Simulation summary

Q: What does HSE06 give for Si in R-3m (remark: doubtful: it relaxed to a cell whose proportions differ from the given one's by over 8%)?
A: The average volume per atom is 14.1 A^3/atom.
When Si (Fd-3m) is measured, the volume is 20.02 Å³/atom (298 K, diffraction).

Task: estimate the rev-vdW-DF2 result for CCl2F2 in Fdd2 (under an applied pressure of 1 GPa).
Answer: average volume per atom 17.9 A^3/atom

Q: What does PET-OMAD-S (machine-learned potential) give for Zr2PdCu in P4/mmm (under uniaxial strain of +1% in the [110] direction) (remark: doubtful: it relaxed to a cell whose proportions differ from the given one's by over 8%)?
A: The average volume per atom is 17.4 A^3/atom.

Q: What does GAM give for Na5CuAs2 in R-3m?
A: The average volume per atom is 24.7 A^3/atom.

Task: estimate the PET-OMat-S (machine-learned potential) result for Ge2SiN4 in Fd-3m ((001)-plane biaxial strain: -2.25%).
Answer: average volume per atom 9.3 A^3/atom

Task: estimate the r2SCAN result for Ag2I4BrCl in Pm.
Answer: average volume per atom 35.9 A^3/atom

Task: estimate the PBEsol result for K2SrTa2O7 in I4/mmm.
Answer: average volume per atom 14.3 A^3/atom
When it is measured, the volume is 14.42 Å³/atom (diffraction).

Task: estimate the HSE06 result for W2ZrPd4Ge2Si2 in Immm.
Answer: average volume per atom 15.4 A^3/atom

Task: estimate the rVV10 result for TaW2S2Se4 in P3m1 (under an applied pressure of 2 GPa).
Answer: average volume per atom 20.6 A^3/atom

Q: What does PBEsol give for Mn5Au7 in C2/m?
A: The average volume per atom is 15.8 A^3/atom.

Task: estimate the PET-OMat-S (machine-learned potential) result for Pd5Al in P4/mmm.
Answer: average volume per atom 15.0 A^3/atom

Q: What does rev-vdW-DF2 give for CrAsSe4 in C2/m (spins parallel)?
A: The average volume per atom is 21.2 A^3/atom.

Q: What does r2SCAN+SOC give for Ta2TiMoSi4 in Pmm2 (under uniaxial strain of -0.5% in the [010] direction)?
A: The average volume per atom is 15.3 A^3/atom.

Task: estimate the PBEsol result for Cu2ZnPbS4 in Ama2.
Answer: average volume per atom 20.0 A^3/atom

Task: estimate the HISS result for Ni5IrGe3 in Amm2.
Answer: average volume per atom 11.8 A^3/atom

Task: estimate the r2SCAN result for CsAuF6 in R-3.
Answer: average volume per atom 17.8 A^3/atom